{"compound": "spinel CdAl2S4", "method": "HSE06 with spin-orbit coupling where it matters, averaged at 300 K, over all directions", "avg. m_h* at the HSE06 level [m_e]": 0.97}
{"compound": "beta-InSe", "space_group": "No. 194", "method": "r2SCAN+rVV10", "modulus of rigidity [GPa]": 15, "modulus of elasticity [GPa]": 38}
{"compound": "L12 TaRh3", "method": "DFT-r2SCAN", "volume per atom [Å^3/atom]": 14.4, "observed": "volume = 14.38 Å³/atom (diffraction)"}
{"compound": "In4Se3", "space_group": "No. 58", "system": "temperature: 300", "method": "Boltzmann equation in PBEsol", "directionally averaged lattice thermal conductivity κ_l at 300 K from the phonon BTE with PBEsol force constants [W/m-K]": 0.64, "lowest directional κ_L at 300 K from the PBEsol phonon Boltzmann transport equation [W/m-K]": 0.46, "ratio of highest to lowest directional lattice thermal conductivity at 300 K from the Boltzmann transport equation with PBEsol": 2.06, "mean relative phonon linewidth at 300 K (BTE, PBEsol) [%]": 4.40, "fraction of lattice thermal conductivity due to wave-like tunneling at 300 K from the Boltzmann transport equation with PBEsol [%]": 20.00, "observed": "thermal conductivity = 1 W/(m K) (polycrystal, 298 K, spark plasma sintered, micron-sized grains)"}
{"compound": "Cu3Au7", "space_group": "No. 123", "method": "DFT-PBEsol", "bulk modulus B [GPa]": 172}
{"compound": "La2ReO5", "space_group": "No. 87", "method": "evGW0", "computed band-gap energy [eV]": 2.62}
{"compound": "Y4CuTe3", "space_group": "No. 166", "method": "DFT-HSE06", "net spin moment [μ_B/atom]": 0.00}
{"compound": "wurtzite InP", "space_group": "No. 186", "method": "Boltzmann equation in r2SCAN", "relative coherence contribution to the lattice thermal conductivity at 300 K (BTE, r2SCAN) [%]": 0.05, "max-to-min anisotropy ratio of the phonon thermal conductivity at 300 K from r²SCAN BTE calculations": 1.02, "lattice thermal conductivity along the least conductive direction at 300 K (BTE, r2SCAN) [W/m-K]": 62.48, "average frequency-normalised phonon linewidth at 300 K (Boltzmann transport, r2SCAN) [%]": 0.25, "orientation-averaged phonon thermal conductivity at 300 K from r²SCAN Boltzmann transport calculations [W/m-K]": 62.87, "isotropically averaged lattice contribution to the thermal conductivity for a crystallite size of 20 nm at 300 K (DFT, r2SCAN) [W/m-K]": 5.06, "observed": "InP (F-43m): thermal conductivity = 66.9 W/(m K) (298 K)"}
{"compound": "Mg2SeS", "space_group": "R-3m", "method": "DFT-r2SCAN", "bulk modulus B [GPa]": 72}
{"compound": "Tm2Cu2Hg", "space_group": "P4/mbm", "method": "r2SCAN, with independent particles", "thin-film extinction coefficient (k) at λ = 365 nm": 2.10, "film RI at 365 nm": 2.43}
{"compound": "ordered ZnTe0.5S0.5", "space_group": "No. 122", "system": "temperature: 300", "method": "DFT-r2SCAN", "max. principal κ_L (300 K, BTE, r2SCAN) [W/m-K]": 14.49, "κ_L (avg., isotopically pure, 300 K, r2SCAN-BTE) [W/m-K]": 15.24, "relative weight of four-phonon processes in the scattering of heat-conducting phonons at 300 K (r2SCAN Boltzmann transport) [%]": 19.0, "Λ at κ_cum/κ_L = 0.5 (r2SCAN phonon BTE, 300 K) [nm]": 223.9, "BTE-calculated LTC along the a axis at 300 K using r2SCAN [W/m-K]": 14.18, "r2SCAN lattice thermal conductivity κ_L in the b direction at 300 K from the phonon Boltzmann equation [W/m-K]": 14.18}
{"compound": "BaCdSbF", "space_group": "No. 129", "method": "r2SCAN+rVV10", "bulk modulus B [GPa]": 46}
{"compound": "AgCuTiTe3", "space_group": "No. 12", "method": "r2SCAN+rVV10", "E_form [eV atom⁻¹]": -0.43}
{"compound": "Hf2ZrIrN(131) surface", "space_group": "No. 63", "method": "DFT-r2SCAN", "surface energy γ [J m-2]": 2.11}
{"compound": "Zn2GaO2N", "space_group": "No. 36", "method": "DFT-HSE06", "computed band-gap energy [eV]": 2.62}
{"compound": "Sb3Te(021) surface", "space_group": "No. 63", "method": "r2SCAN+rVV10", "WF [eV]": 4.52}